Gd8BiAl7O24 in P-1 by r2SCAN → formation energy per atom -3.35 eV atom⁻¹
wurtzite LiCl by r2SCAN → formation energy per atom -2.07 eV atom⁻¹ [measured: LiCl (Fm-3m): formation enthalpy -408.5 kJ/mol (compiled standard enthalpy)]
FeCo$_4$Ga in P3m1 by r2SCAN → formation energy per atom -0.14 eV atom⁻¹
Ca2MoO4 in Pbca by HSE06 → formation energy per atom -2.57 eV atom⁻¹
Hf$_6$Al$_7$ in R-3m by r2SCAN → formation energy per atom -0.49 eV atom⁻¹
TbNi4Cd in F-43m by r2SCAN → formation energy per atom -0.33 eV atom⁻¹
ScInS$_2$ in P6$_3$/mmc by r2SCAN → formation energy per atom -1.51 eV atom⁻¹
NdCuAg in C2/m by r2SCAN → formation energy per atom -0.24 eV atom⁻¹